With PBEsol+SOC, we obtain for monoclinic Zr2CrMn2Fe (C2/m, No. 12) (remark: doubtful) a magnetic moment per atom of 0.54 μ_B/atom.

With PET-OMAD-S (machine-learned potential), we obtain for tetragonal Zr3Pd4As4 (I-42m, No. 121) a formation enthalpy of -0.71 eV/atom.

With HSE06 hybrid DFT, we obtain for KCaIrH6 (F-43m) a calculated smallest direct gap of 4.604 eV, a VRH shear modulus G of 21.32 GPa, a Hill Young's modulus E_H of 54.38 GPa, an elastic tensor component C11 of 74.56 GPa, an elastic tensor component C12 of 23.27 GPa and an elastic tensor component C44 of 18.84 GPa.

With PBEsol+DMFT, we obtain for tetragonal RuAl2 (I4/mmm, No. 139) a calculated energy band gap of 0.00 eV. Measurements on RuAl2 (Fddd) find a band gap of 0.3 eV (polycrystal, 95% dense, Arrhenius fit of resistivity above 500 K).

With DFT (PBEsol), we obtain for PtRh3 (P4/mmm) (on the lattice of PtAu3) a ρ_0λ within the basal plane of 4.218 10⁻¹⁶ Ω m² and a ρ_0 × λ (∥ c) of 5.960 10⁻¹⁶ Ω m².

With r2SCAN meta-GGA, we obtain for monoclinic Cu2Al2SO3 (Pm, No. 6) a theoretical density of 4.826 g/cm3, a mean nearest-neighbour (NN) spacing of 1.946 Å, an a-axis lattice constant of 5.117 Å, a unit-cell parameter b of 3.032 Å, a c-axis lattice parameter of 6.154 Å and a conventional unit-cell parameter β of 109.8 deg.

Calculations on trigonal GaAl2PSb2 (P3m1, No. 156) (+1.2% biaxial strain parallel to (0001)) with PET-OMAD-S (machine-learned potential) yield a mean atomic volume of 26.5 Å^3/atom.

Calculations on CeFeGe3 (I4mm) (at 2.5 GPa) with r2SCAN meta-GGA (remark: without LO-TO splitting) yield an ω_max(Γ) of 336 cm^-1.